First-principles data

Within MACE-MPA-0 (machine-learned potential), cadmium indium sulfide (I$\bar{4}$) is found to have a C$_{44}$ of 26.79 GPa, a Poisson's ratio (Voigt–Reuss–Hill average) of 0.269, a polycrystalline longitudinal elastic wave velocity v$_l$ of 3.602 km/s, a S-wave velocity of the polycrystalline material of 2.025 km/s and a Debye temperature Θ$_D$ from the average sound velocity of 223.7 K. In the lab, CdIn2S4 (phase not stated) shows a Debye temperature of 415 K (140 K, calorimetric, effective value from heat capacity at this temperature). An isolated sheet of arsenic telluride was studied in hybrid DFT (HSE06), where its E$_{vac}$ − E$_{CBM}$ equals 3.97 eV. Within r²SCAN+D4, orthorhombic silicon disulfide (Ibam) ((001)-plane biaxial strain: +0.8%) is found to have a CBM effective mass of 0.89 m_e. An isolated sheet of ordered W$_{0.5}$Mo$_{0.5}$Te$_2$ was studied in LAK, where its VBM depth below vacuum equals 4.75 eV. LaCuSTe (P2$_1$/c) ((010)-plane biaxial strain: +1.5%) was studied in PBE+D3, where its theoretical energy band gap equals 0.40 eV. Within DFT (PBEsol), kesterite-type CZTSe (under uniaxial strain of +2% in the [110] direction, other dimensions fixed) is found to have a mean nearest-neighbour distance of 2.436 Å, a shortest Sn–X distance (X in the first shell) of 2.600 Å and a longest Sn–neighbour distance in the first coordination sphere of 2.611 Å. InBN2 (Cm) was studied in vdW-DF-cx, where its near-Fermi-level density of states (DOS, window half-width ≈ 0.2 eV) equals 0.032 states/eV per atom. Within DFT (PBE), Fe3GeS4O (P-6m2) (+2.4% biaxial strain in the (0001) plane, other dimensions held) is found to have a magnetization M of 1.30 μB per atom. Within DFT-LDA, InScN2 (P3m1) (remark: doubtful) is found to have a low-frequency dielectric constant of 14.3. Within PBE+D3, wurtzite indium nitride ((10$\bar{1}$0)-plane biaxial strain: +1%) is found to have a cell volume per atom of 15.9 A^3/atom. In the lab, unstrained InN (P63mc) shows a volume of 15.39 Å³/atom (diffraction). YRu$_3$Si$_2$ (P6/mmm) (-3% (0001) biaxial strain, out-of-plane dimension fixed) was studied in DFT (PBEsol), where its strain energy E$_s$ equals 40.70 meV per atom and its direction-averaged in-plane stress σ$_{ip}$ (positive for tension) equals -14.41 GPa. copper aluminum ditelluride (I$\bar{4}$2d) was studied in hybrid DFT (HSE06), where its theoretical minimum direct band gap equals 1.976 eV. When CuAlTe2 (I-42d) is measured, the band gap is 2.06 eV (approximate). GeSi3 (P-4m2) was studied in DFT (r2SCAN) (remark: without LO-TO splitting), where its highest optical phonon frequency at Γ equals 494 cm^-1. As measured, Si0.75Ge0.25 (diamond-type random alloy, Fd-3m) has a highest zone-centre phonon of 502 cm⁻¹ (film, 300 K, Raman scattering). AuCd$_3$ (Pm$\bar{3}$m) was studied in PET-OMat-S (machine-learned potential), where its Voigt–Reuss–Hill shear modulus equals 6.48 GPa, its modulus of elasticity (Hill average) equals 18.77 GPa, its C$_{11}$ equals 76.50 GPa, its C$_{12}$ equals 52.50 GPa and its C$_{44}$ equals 4.18 GPa. Within CHGNet 0.3.0 (machine-learned potential), nickel(II) sulfide (Fm$\bar{3}$m) ((001)-plane biaxial strain: +1%) is found to have a cell volume per atom of 13.4 A^3/atom. Experimentally, unstrained NiS (R3m) has a volume of 13.96 Å³/atom (diffraction). Cs$_4$LiFeBr$_8$ (P4/mmm) was studied in PET-OMat-S (machine-learned potential), where its C$_{44}$ equals 1.86 GPa. Within DFT (PBEsol), B-tantalum pentoxide (under 4 GPa) is found to have a CBM effective mass of 1.50 m_e. NiCu$_8$Pt$_3$ (I$\bar{4}$m2) was studied in DFT (PBE), where its cell volume per atom equals 13.1 A^3/atom. Mn$_3$CoB$_4$ (Pm) was studied in DFT (PBEsol), where its cell volume per atom equals 7.9 A^3/atom. Within DFT (PBE), a sheet of Al6Te3SeS2 (remark: doubtful) is found to have an E$_{vac}$ − E$_{CBM}$ of 3.78 eV. manganese antimonide (P6$_3$/mmc) was studied in DFT (PBEsol) (remark: doubtful), where its near-Fermi-level density of states (DOS, window half-width ≈ 0.2 eV) equals 0.646 states/eV per atom and its mean Fermi speed equals 3.634 10⁵ m/s. Within MACE-MPA-0 (machine-learned potential), Li4SrSe2I2 (P4/mmm) (remark: without LO-TO splitting) is found to have a highest optical phonon frequency at Γ of 403 cm^-1. TaMoC$_2$ (R$\bar{3}$m) was studied in DFT-LDA, where its electronic density of states at the Fermi level N(E$_F$) equals 0.435 states/eV per atom and its mean Fermi speed equals 6.163 10⁵ m/s. EuGa$_3$Al (I4mm) (under uniaxial strain of +2.4% in the [001] direction, other dimensions fixed) was studied in DFT (PBE) (remark: doubtful), where its near-Fermi-level density of states (DOS, window half-width ≈ 0.2 eV) equals 0.385 states/eV per atom and its spin polarisation near the Fermi level equals 43.77 %.